crystal & space group & system & method & remark & result & measured \\
\hline
CuTi$_2$O$_2$(PO$_4$)$_2$ & P2$_1$/c, No. 14 & - & r²SCAN+U & without scattering by spins & a-axis lattice thermal conductivity κ$_{lat}$ at 300 K (r2SCAN+U, phonon BTE) 3.44 W/m·K; lattice thermal conductivity along the b axis at 300 K (BTE, r2SCAN+U) 3.75 W/m·K; lattice thermal conductivity along the c axis at 300 K (BTE, r2SCAN+U) 2.94 W/m·K; phonon thermal conductivity κ$_{ph}$ in the direction where it is highest, from the Boltzmann equation with r2SCAN+U at 300 K 3.75 W/m·K; average lattice thermal conductivity of the isotopically pure crystal at 300 K (BTE, r2SCAN+U) 3.46 W/m·K & - \\
In$_2$GeS & I-42d, No. 122 & - & r²SCAN+rVV10 & - & magnetic moment per atom 0.00 μ_B/atom & - \\
TlUO2(HSeO3)(SeO3) & P21/c & - & DFT-r2SCAN & - & cutoff MFP giving half of the total lattice thermal conductivity at 300 K by the BTE with the r2SCAN meta-GGA 9.8 nm; four-phonon scattering fraction for heat-carrying modes at 300 K from the Boltzmann transport equation with r2SCAN 29.9 % & - \\
NbGeSb & P4/nmm, No. 129 & - & DFT-r2SCAN & - & crystallographic density D$_x$ 8.30 g cm⁻³; energy relative to the most stable decomposition products -47 meV/atom; E$_{coh}$ per atom 4.64 eV per atom; electronic DOS g(E$_F$) 0.23 per eV per atom & - \\
TaNb & Pm-3m & spin-orbit: if heavy & the Boltzmann equation for a metal (r²SCAN, scaled by Ziman's formula, with PBEsol's spin-orbit correction) & - & r2SCAN Ziman electron-phonon resistivity at 77 K, SOC-corrected where applicable 3.11 μΩ cm & - \\
barium lanthanum oxide Ba$_3$La$_4$O$_9$ & R3, No. 146 & - & DFT-r2SCAN & - & high-frequency dielectric constant 3.96; frequency of the lowest Γ-point optical mode 43 1/cm; highest phonon frequency at Γ with the non-analytical term correction 596 1/cm; mean wavenumber of the polar vibrational modes 82 1/cm & - \\
TbAsO4 & I41/amd & - & DFT-r2SCAN & 4f moments left out & magnetic moment per atom 0.00 μ_B/atom & - \\
CoSn(PO$_4$)$_2$ & C2/m, No. 12 & - & r²SCAN+U & - & formation energy from the elements -2.20 eV per atom & - \\
Cd$_3$Se$_2$S & Cc, No. 9 & - & DD-r²SCANH with spin-orbit coupling & - & calculated band gap 1.99 eV & - \\
NiAs-type BaO & P63/mmc & temperature: 300 & DFT-HSE06 & - & κ$_{ph}$ at 300 K along the most thermally conductive direction, from the BTE at the HSE06 level 4.16 W/m·K; isotopically pure mean κ$_L$ at 300 K (HSE06, BTE) 3.80 W/m·K; τ$_{4ph}$⁻¹/τ$_{tot}$⁻¹ for heat-carrying phonons at T = 300 K (HSE06, Boltzmann equation) 11.3 %; HSE06 BTE mean free path Λ$_{50}$ at 50% thermal conductivity accumulation at 300 K 6.7 nm; κ$_{lat}$ (a axis, 300 K, HSE06 BTE) 3.62 W/m·K; HSE06 phonon thermal conductivity in the b direction at 300 K from Boltzmann transport theory 3.62 W/m·K & BaO (Fm-3m): thermal conductivity 2.3 W/(m K) (300 K) \\
Ba6CeO8 & Fm-3m & (111) surface & DFT-r2SCAN & - & surface energy 0.67 J m-2 & - \\
ordered In$_{0.25}$Al$_{0.75}$P & P-43m, No. 215 & carriers: holes & full matrix elements in PBEsol, on HSE06's bands & - & μ$_h$ from full matrix elements 92 cm2/V·s & - \\
Nb$_4$SiC$_2$ & Cmcm, No. 63 & - & r²SCAN, for the best-conducting or the mean polarisation & above a zero of ε1 at 0.28 eV that is too damped to count & energy of the lowest-lying plasmon mode for the most conducting or the mean polarization 21.85 eV & - \\
rhombohedral perovskite LaAlO$_3$ & - & - & r²SCAN+rVV10 & - & cell volume per atom 10.8 A^3/atom & volume 10.85 Å³/atom (diffraction) \\
tantalum gallium silicide Ta$_4$GaSi & I422, No. 97 & (1 0 1) face & DFT-r2SCAN & - & surface energy 2.70 J m-2 & - \\
alpha-LuAlB$_4$ & - & - & DFT-r2SCAN & - & cell volume per atom 9.8 A^3/atom & volume 9.88 Å³/atom (299 K, diffraction) \\
Ta-Mo compound Ta$_3$Mo & Fm-3m, No. 225 & - & the Boltzmann equation for a metal (r²SCAN, scaled by Ziman's formula, with PBEsol's spin-orbit correction) & - & r2SCAN Ziman electron-phonon resistivity at 77 K, SOC-corrected where applicable 1.92 μΩ cm & - \\
copper scandium selenide Cu$_3$ScSe$_3$ & R-3, No. 148 & - & DFT-HSE06 & - & calculated band gap 1.78 eV & - \\
wolframite-type ScTaO4 & P2/c & - & DFT-r2SCAN & - & cell volume per atom 11.7 A^3/atom & - \\
Cu$_2$SnSe$_2$S & Cmc2$_1$, No. 36 & - & DFT-r2SCAN & - & formation energy from the elements -0.35 eV per atom & - \\
ZnGa$_2$GeN$_4$ & I-42m, No. 121 & - & BSE on r²SCAN & - & linear dichroism in N K-edge XAS 0.55 Mb; BSE core-exciton binding energy of the first N K-edge peak -2.0 eV & - \\
Sm6MgGe2S14 & P3 & - & HSE06 with spin-orbit coupling where it matters, over all directions & without spin-orbit coupling & electron band mass 0.81 m0 & - \\
Y-Mg-Pd compound Y$_2$MgPd$_2$ & P4/mbm, No. 127 & - & DFT-r2SCAN & - & London magnetic penetration depth of the defect-free crystal (r2SCAN plus any SOC correction) 61 nm; coherence length ξ of the defect-free superconductor from r2SCAN, with any correction for spin-orbit interaction 817 nm; λ⟨ω²⟩ 81.3 meV²; logarithmic moment ω$_{log}$ of the Eliashberg spectral function at the r2SCAN level, after any spin-orbit correction 10.5 meV & - \\
CuPtSbS3 & P212121 & temperature: 300 & DFT-HSE06 & - & κ$_{ph}$ at 300 K along the most thermally conductive direction, from the BTE at the HSE06 level 5.54 W/m·K; isotopically pure mean κ$_L$ at 300 K (HSE06, BTE) 3.73 W/m·K; τ$_{4ph}$⁻¹/τ$_{tot}$⁻¹ for heat-carrying phonons at T = 300 K (HSE06, Boltzmann equation) 8.0 %; HSE06 BTE mean free path Λ$_{50}$ at 50% thermal conductivity accumulation at 300 K 69.9 nm; κ$_{lat}$ (a axis, 300 K, HSE06 BTE) 2.66 W/m·K; HSE06 phonon thermal conductivity in the b direction at 300 K from Boltzmann transport theory 5.54 W/m·K & - \\